Calculated properties

[HSE06+D3(BJ)] Zr2SSeTe2 (space group P3m1): mean density of states in a window of roughly ±0.2 eV centred on E_F = 0.113 states/eV per atom
[AM05] CrPd4Au (space group Pmmm): mean density of states in a window of roughly ±0.4 eV centred on E_F = 1.088 states/eV per atom, spin polarization near E_F = 40.26 %, largest local magnetic moment (spin contribution) = 3.002 μB
[DFT-HSE06] SrLa2S2F4 (space group I4/mmm), +1% biaxial strain in the (001) plane: lowest zone-center optical phonon frequency (negative if imaginary) = 71.10 cm⁻¹
[DFT-PBEsol] ordered Mg0.5Zn0.5O (space group R3m), -1% biaxial strain in the (0001) plane (remark: doubtful): hole effective mass (harmonic mean over directions) = 0.720 m_0
[DFT-r2SCAN] V3Mo5 (space group P4/mmm), at 12 GPa (remark: without LO-TO splitting): highest Γ-point phonon frequency = 330 cm⁻¹
[DFT-HSE06] LiAgCdSiSe3Te (space group P1): E_form = -0.64 eV atom⁻¹
[PET-OMAD-S+D3(BJ) (machine-learned potential)] Mg2SnO4 (space group Pbam): average κ_L at 300 K = 10.36 W/mK, mean κ_lat of the monoisotopic crystal at T = 300 K = 10.57 W/mK
[DFT-r2SCAN] FrOsF6 (space group R-3): largest local magnetic moment (spin contribution) = 1.675 μB
[DFT-PBEsol] ScNbMoGa (space group P4mm): E_form = -0.28 eV atom⁻¹
[DFT-r2SCAN] TaPt (space group P4/nmm), +1.5% biaxial strain in the (100) plane: c = 6.059 Å, volumetric mass density = 18.50 g cm⁻³, average distance from each atom to its closest neighbor = 2.693 Å, shortest Ta nearest-neighbour distance = 2.693 Å, distance from Ta to its farthest first-shell neighbor = 3.396 Å, strain along the (100) plane normal = -1.947 %
[MACE-MPA-0 (machine-learned potential)] Hf2NbPt (space group Fm-3m): E_form = -0.50 eV atom⁻¹
[MACE-MPA-0 (machine-learned potential)] Pb2ZnSSe2 (space group Imm2) (remark: without LO-TO splitting): highest Γ-point phonon frequency = 271 cm⁻¹
[CHGNet 0.3.0+D3(BJ) (machine-learned potential)] BiSbGeO5 (space group Cm), +0.8% uniaxial strain along [001]: volume = 14.1 A^3/atom
[DFT (LDA)] AlN (space group Fm-3m): bulk modulus K = 277 GPa [experiment: bulk modulus = 221 GPa (rock-salt, high-pressure phase, zero-pressure value, energy-dispersive XRD)]
[DFT-r2SCAN] V3Ru (space group Immm) (remark: without LO-TO splitting): highest Γ-point phonon frequency = 318 cm⁻¹
[DFT-PBEsol] PdGe (space group P4/nmm): volumetric mass density = 9.690 g cm⁻³, average distance from each atom to its closest neighbor = 2.560 Å, a-axis length = 3.443 Å, c = 5.177 Å, average of the 13 shortest interatomic distances from the Pd site = 2.897 Å
[r2SCAN+D3(BJ)] Pt3TeS2Se3 (space group Cm), -3% uniaxial strain along [010]: volume = 21.2 A^3/atom
[DFT-HSE06] ordered MgMnSn0.5Si0.25Ge0.25 (space group Imm2): volume = 20.3 A^3/atom
[DFT-r2SCAN] Mg2Cd3Se5 (space group R3m): volume = 27.8 A^3/atom
[DFT-r2SCAN] ordered CdSnAs0.5Sb1.5 (space group C2): shortest Sn nearest-neighbour distance = 2.655 Å, distance from Sn to its farthest first-shell neighbor = 2.840 Å
[DFT-HSE06] HgTe (space group F-43m), -4.5% biaxial strain in the (001) plane: calculated band-gap energy = 0.00 eV [experiment: unstrained HgTe (F-43m): band gap = 0 eV (a semimetal, at an unstated temperature)]
[DFT-PBEsol] SmNi2P2 (space group Fmmm): E_form = -1.06 eV atom⁻¹
[DFT-PBEsol] Mg2Zn3CdS2Se4 (space group P1): hole effective mass (harmonic mean over directions) = 0.413 m_0, G_VRH = 21.07 GPa, E_Hill = 56.54 GPa, highest Γ-point phonon frequency of the simulation cell = 346.4 cm⁻¹, energy of mixing ΔE_mix (reference states: MgCd2SSe2 and MgZn2SSe2, both in space group Cmc21) = 3.303 meV per atom, ν_H = 0.342
[DFT-r2SCAN] Y2La2ON3 (space group Pm): mean density of states in a window of roughly ±0.2 eV centred on E_F = 0.183 states/eV per atom, G_VRH = 89.46 GPa, E_Hill = 223.2 GPa, ν_H = 0.247, polycrystalline longitudinal elastic wave velocity v_l = 6.361 km s⁻¹, aggregate shear-wave velocity V_S = 3.685 km s⁻¹